DFT results

DFT-PBEsol run on NiAs-type titanium monoselenide (space group P63/mmc, #194), biaxial ε_∥ = +1%, (11-20) plane (remark: doubtful) finished: mean Fermi velocity = 2.449 10⁵ m/s
DFT-r2SCAN run on ordered Sc0.5Al0.5N (space group P3m1, #156), biaxially strained by -2.4% in the (0001) plane, cell otherwise fixed finished: calculated smallest direct gap = 3.318 eV
DFT (LDA) run on Na2ZnSnSeS3 (space group Cm) finished: calculated smallest direct gap = 0.959 eV
DFT-r2SCAN run on stannite-type copper zinc germanium sulfide, uniaxially strained by +2.4% along [001], zero transverse strain finished: lowest optical phonon at the zone centre (negative if imaginary) = 83.56 cm⁻¹
WC run on delafossite CuYO2 (space group R-3m, #166), biaxial ε_∥ = -1%, (11-20) plane finished: volume = 14.9 Å³/atom
DFT-r2SCAN run on BeCsBrCl2 (space group Cc, #9), ε_[100] = -2.4%, uniaxial finished: volume = 30.9 Å³/atom
PET-OMAD-S (machine-learned potential) run on AlGa4AuSb6 (space group P3m1, #156) finished: elastic constant C44 = 9.66 GPa, Poisson's ratio (Hill average) = 0.362, longitudinal speed of sound in a polycrystal = 3.446 km/s, transverse speed of sound in a polycrystal = 1.602 km/s, elastic Debye temperature = 175.6 K
mBEEF run on PdZr6Si2 (space group P-62m, #189) finished: density of states within about 0.2 eV of the Fermi level = 0.997 states/eV per atom
optPBE-vdW run on NiPtCaSi2 (space group I-4m2, #119) finished: density of states within about 0.2 eV of the Fermi level = 0.585 states/eV per atom
PET-OMat-S (machine-learned potential) run on BaTi2Ir2 (space group I4/mmm) finished: lowest optical phonon at the zone centre (negative if imaginary) = 92.22 cm⁻¹
HSE06+D3(BJ) run on N (nitrogen) (space group Immm, #71), under 1.5 GPa finished: calculated smallest direct gap = 9.273 eV; vs observed: N2 (Pa-3): optical gap = 8.5 eV (film, 6 K, VUV absorption)
DFT-HSE06 run on NaCd2AlS4 (space group I-42m) finished: elastic constant C13 = 45.14 GPa, elastic constant C33 = 52.57 GPa, elastic constant C44 = 27.31 GPa, Poisson's ratio (Hill average) = 0.347, longitudinal speed of sound in a polycrystal = 4.639 km/s, transverse speed of sound in a polycrystal = 2.246 km/s
DFT (LDA) run on NiCrF6 (space group R-3, #148) (remark: doubtful: it includes the strain energy of another functional's geometry) finished: energy of formation = -2.32 eV/atom
DFT-PBEsol run on ordered In0.25Ga0.5Al0.25P (space group Pmm2, #25) finished: energy of formation = -0.39 eV/atom
WC run on Ni2W (space group Immm, #71) finished: density of states within about 0.2 eV of the Fermi level = 0.608 states/eV per atom, mean Fermi velocity = 4.121 10⁵ m/s
DFT-PBEsol run on ordered Fe3Ga1.5Al0.5V (space group Immm, #71) finished: volume = 11.3 Å³/atom
DFT-HSE06 run on NbWMo2Si8 (space group P4/mmm) finished: volume = 13.6 Å³/atom
DFT-r2SCAN run on Pt2Mo-type VNi2 (space group Immm), +3% uniaxial strain along [001] finished: lattice constant a = 2.519 Å, lattice constant b = 3.448 Å, lattice constant c = 7.763 Å, density = 8.292 g/cm³, mean distance to the nearest neighbour = 2.496 Å, shortest distance from Ni to its first shell of neighbours = 2.496 Å; vs observed: VNi2 (Immm): a = 2.559, b = 3.549, c = 7.641 Å (diffraction, on the paper's own axes)
PET-OMat-S (machine-learned potential) run on rhombohedral potassium niobate (space group R3m, #160), uniaxially strained by +1.5% along [1-100], zero transverse strain finished: energy relative to the unstrained cell = 1.661 meV/atom, uniaxial stress, positive in tension = 2.554 GPa
DFT-HSE06 run on V5Ge (space group Cmmm) finished: density of states within about 0.2 eV of the Fermi level = 0.513 states/eV per atom, shear modulus (Hill average) = 83.49 GPa, Young's modulus (Hill average) = 220.9 GPa, Poisson's ratio (Hill average) = 0.323, longitudinal speed of sound in a polycrystal = 6.805 km/s, transverse speed of sound in a polycrystal = 3.479 km/s
DFT-r2SCAN run on Li6PO5F (space group F-43m, #216) (remark: doubtful) finished: hole mass (harmonic mean over directions) = 4.464 m_e
SOGGA11 run on Rb2PtF6 (rubidium hexafluoroplatinate(IV)) (space group Fm-3m, #225) finished: calculated band gap = 2.49 eV
DFT-PBEsol run on AuAgNa2Se2 (space group P-6m2, #187) finished: volume = 22.4 Å³/atom
DFT-PBEsol run on AuScO2 (space group P63/mmc, #194), biaxial ε_∥ = +0.5%, (0001) plane finished: strain normal to the (0001) plane = -0.307 %